First-principles data

Calculations on GeSi2O6 (space group C222) with rigid-ion Morse (force field) yield a volume per atom of 14.9 Å³/atom.

Calculations on ordered Ta0.75Nb0.25Ru (space group I4/mmm) (uniaxially strained by +2.4% along [001]) with MACE-MPA-0 (machine-learned potential) yield a volume per atom of 16.3 Å³/atom.

Calculations on Cd2MgZnTe4 (space group P2221) with PBE+D3 yield a volume per atom of 33.1 Å³/atom.

With r²SCAN+rVV10, we obtain for ZrWSe3Te (space group P3m1) a volume per atom of 24.1 Å³/atom.

Calculations on SnHgZnTe3 (space group Cm) with r2SCAN yield a volume per atom of 34.9 Å³/atom.

Calculations on Fe3O4 (ferrosoferric oxide) (space group Fd-3m) with PBEsol (remark: not the ground state) yield a volume per atom of 9.4 Å³/atom. In the lab, it shows a volume of 10.58 Å³/atom (diffraction).

Calculations on Al3PAs2 (space group P3m1) with LDA yield a volume per atom of 21.6 Å³/atom.

With r²SCAN+D3(BJ), we obtain for ordered Na2S0.5Se0.5 (space group P4/mmm) (-1% equibiaxial strain in (001)) a volume per atom of 23.6 Å³/atom.